## BaZn2BiAs (Pnma)
r²SCAN+D3 results
magnetic moment: 0.00 μB per atom

## RuBeGe (Pnma)
r2SCAN meta-GGA results
magnetic moment: 0.00 μB per atom

## double perovskite Sr2CaUO6
r²SCAN+U results
formation energy: -3.40 eV per atom

## YTi2Ga4 (I4/mmm)
DFT (PBE) results
volume: 17.9 Å³ per atom
measured: volume 17.65 Å³/atom (diffraction)

## Sr2YSbO6 (P21/c)
r2SCAN meta-GGA results
formation energy: -2.94 eV per atom

## ordered PtSe0.75S0.25 (P-42m)
r²SCAN+rVV10 results
magnetic moment: 0.00 μB per atom

## LiPbF3 (R3c)
r²SCAN+rVV10 results
density: 7.58 g/cm³
energy above competing phases: 5 meV/atom
cohesive energy: 4.31 eV/atom

## Ge2SiO6 (C2)
r²SCANh results
magnetic moment: 0.00 μB per atom

## sodium perrhenate (P-43m)
DFT (PBE) results
density: 4.30 g/cm³
energy above competing phases: 19 meV/atom
cohesive energy: 5.42 eV/atom
measured: NaReO4 (I41/a): density 5.39 g/cm³

## LaGeO2N (C2/c), no spin
DFT (PBE) results
density: 5.61 g/cm³
cohesive energy: 5.82 eV/atom

## Cu4Fe5O9 (Pm)
r²SCAN+U results
magnetic moment: 0.06 μB per atom

## LiNi2Be8B (R3m)
r2SCAN meta-GGA results
shear modulus: 153 GPa
Young's modulus: 338 GPa

## ordered Cs0.6Na0.4Br (Pmmm)
r2SCAN meta-GGA results
magnetic moment: 0.00 μB per atom

## ThSnTe (P4/nmm)
r2SCAN meta-GGA results
formation energy: -1.13 eV per atom

## HfFe2Be3 (P6/mmm)
r2SCAN meta-GGA results
magnetic moment: 0.00 μB per atom

## Rh3Te8 (R-3)
r2SCAN meta-GGA results
volume: 25.0 Å³ per atom